Calculated properties

| Compound | Symmetry | System | lab value | Functional | Remark | Result |
|---|---|---|---|---|---|---|
| monoclinic AlBN<sub>2</sub> | Pc, #7 | - | - | r2SCAN+rVV10 | - | a-axis lattice constant 3.116 Å; lattice constant b 5.580 Å; lattice parameter c 4.749 Å; ρ 3.060 g/cm^3; nearest-neighbor distance averaged over all atoms 1.566 Å; conventional unit cell angle β 120.1 ° |
| cubic MgHf<sub>3</sub>O<sub>4</sub> | Pm-3m, #221 | at the lattice parameters of MgHf<sub>3</sub>N<sub>4</sub> | - | PBEsol | - | lowest optical phonon frequency at Γ (imaginary shown as negative) -324.5 1/cm |
| MgCu2Zn2O5 | R3m | - | - | SevenNet-l3i5 (machine-learned potential) | - | elastic modulus C<sub>44</sub> 19.08 GPa; Poisson's ratio from the Hill-averaged bulk and shear moduli 0.408; polycrystalline longitudinal sound velocity 5.429 km s⁻¹; transverse acoustic velocity v<sub>T</sub> in polycrystalline form 2.144 km s⁻¹; Debye temperature from elastic constants 315.1 K |
| monoclinic SnGe<sub>4</sub>Se<sub>2</sub>Te<sub>3</sub> | Cm, #8 | - | - | AM05 | doubtful: it includes the strain energy of another functional's geometry | formation energy -0.17 eV atom⁻¹ |
| trigonal HfSn<sub>2</sub>S<sub>4</sub>Se<sub>2</sub> | P-3m1, #164 | - | - | LDA | - | atomic volume 22.5 Å³ per atom |
| tetragonal WZnAl<sub>2</sub> | I-4m2, #119 | +1% (001) biaxial strain | - | WC+SOC | - | density of electronic states g(E) within roughly 0.2 eV on either side of the Fermi level 0.135 states/eV per atom |
| monoclinic Ca<sub>3</sub>Sn<sub>2</sub>PbTe<sub>6</sub> | C2/m, #12 | +0.5% (001) biaxial strain | - | DD-r2SCANH+SOC | - | calculated band gap 0.22 eV |
| fluorite-type PtAl2 | Fm-3m | - | formation enthalpy = -252 kJ/mol (quoted from the de Boer and Pretorius compilations) | MACE-MPA-0 (machine-learned potential) | - | formation energy -0.90 eV atom⁻¹ |
| Pb4Cd2Se5Te | P-3m1 | - | - | LDA | doubtful: the gap is so narrow that the bands may be inverted | electron effective mass m* 0.14 m_0 |
| trigonal Hf<sub>2</sub>SSe<sub>2</sub>Te | P3m1, #156 | at the lattice parameters of Ge<sub>2</sub>SSe<sub>2</sub>Te | - | rev-vdW-DF2 | - | density of electronic states g(E) within roughly 0.2 eV on either side of the Fermi level 0.243 states/eV per atom |
| Pb3SnS4 | R-3m | +2.4% biaxial strain in the (0001) plane | - | r2SCAN | - | lowest optical phonon frequency at Γ (imaginary shown as negative) -75.56 1/cm |
| wurtzite beryllium telluride | - | -0.75% (11-20) biaxial strain | unstrained BeTe (zinc blende, F-43m): smallest direct gap = 4.1 eV (300 K, optical reflection) | WC | - | calculated E<sub>g</sub> (direct) 2.710 eV |
| PdPt7Si4 | I-42m | - | - | PBEsol+DMFT | - | largest paramagnetic-state d-shell local moment at long times 0.006 μ_B; largest unscreened (instantaneous) d-shell local moment 0.746 μ_B; m*/m<sub>band</sub> 1.003 |
| cubic Na<sub>2</sub>CdF<sub>6</sub> | Fm-3m, #225 | - | - | HSE06 | - | lowest optical phonon frequency at Γ (imaginary shown as negative) -224.3 1/cm |
| monoclinic BaC<sub>2</sub>N<sub>2</sub>Se<sub>2</sub> | C2/c, #15 | - | - | LMBJ | - | calculated band gap 4.48 eV |
| Pt2S2SeTe | Pm | - | - | vdW-DF3-opt1 | - | density of electronic states g(E) within roughly 0.4 eV on either side of the Fermi level 0.268 states/eV per atom |
| orthorhombic HfZrB<sub>4</sub> | Pmma, #51 | periodic 2/2 multilayer | - | PET-MAD-S 1.6 (machine-learned potential) | - | formation energy -1.08 eV atom⁻¹ |
| V5Ru | Cmmm | - | - | PBEsol | - | formation energy -0.23 eV atom⁻¹ |
| Mg2ZnO3 | I4/mmm | -1.2% uniaxial strain along [110] | - | AM05 | - | atomic volume 9.6 Å³ per atom |
| trigonal AlSnTe<sub>3</sub> | P-31m, #162 | +2% (0001) biaxial strain | - | rVV10 | - | lowest optical phonon frequency at Γ (imaginary shown as negative) 21.38 1/cm |
| Cs2HfF6 | P-3m1 | - | - | DD-r2SCANH | - | calculated band gap 12.72 eV |
| orthorhombic TaRh<sub>2</sub>B<sub>4</sub> | Immm, #71 | - | - | RPA@r2SCAN | - | formation energy -0.52 eV atom⁻¹ |
| hexagonal FrLuSe<sub>2</sub> | P6<sub>3</sub>/mmc, #194 | - | - | PET-MAD-S 1.6 (machine-learned potential) | - | formation energy -1.83 eV atom⁻¹ |
| tetragonal Ca<sub>2</sub>MgNSb | P4/mmm, #123 | - | - | SevenNet-0 (machine-learned potential) | - | elastic modulus C<sub>44</sub> 42.55 GPa; Poisson's ratio from the Hill-averaged bulk and shear moduli 0.283; polycrystalline longitudinal sound velocity 5.531 km s⁻¹; transverse acoustic velocity v<sub>T</sub> in polycrystalline form 3.044 km s⁻¹; Debye temperature from elastic constants 366.2 K |
| monoclinic KAsF<sub>4</sub> | C2, #5 | -0.75% (001) biaxial strain | - | r2SCAN | - | atomic volume 16.9 Å³ per atom |
| rhombohedral Ga<sub>7</sub>P<sub>4</sub>As<sub>3</sub> | R3m, #160 | - | - | PBEsol | doubtful | orientationally averaged electronic relative permittivity ε<sub>r</sub>,∞ 11.82; polarization-averaged long-wavelength refractive index 3.438 |
| cubic ZrAuCu<sub>4</sub> | F-43m, #216 | +1.6% (111) biaxial strain, out-of-plane dimension fixed | - | r2SCAN | - | density of electronic states g(E) within roughly 0.2 eV on either side of the Fermi level 0.528 states/eV per atom; total energy per atom referenced to zero strain 8.137 meV atom⁻¹; direction-averaged in-plane stress σ<sub>ip</sub> (positive for tension) 5.612 GPa |
| ZrGeSiN4 | Imma | - | - | PET-OMat-S (machine-learned potential) | - | atomic volume 11.0 Å³ per atom |
| hexagonal Lu<sub>2</sub>ZnC | P6<sub>3</sub>/mmc, #194 | at the lattice parameters of Sc<sub>2</sub>ZnC | - | HSE06 | - | calculated band gap 0.00 eV |
| 4H-Ge | P63/mmc | +3.6% biaxial strain in the (11-20) plane | - | PBEsol | - | lowest optical phonon frequency at Γ (imaginary shown as negative) 47.46 1/cm |
| wurtzite indium bismuthide | - | - | - | r2SCAN | - | formation energy -0.07 eV atom⁻¹ |
| orthorhombic Ge<sub>2</sub>N<sub>2</sub>O | Imm2, #44 | +1.6% (001) biaxial strain, out-of-plane dimension fixed | - | PBEsol | - | calculated band gap 2.38 eV |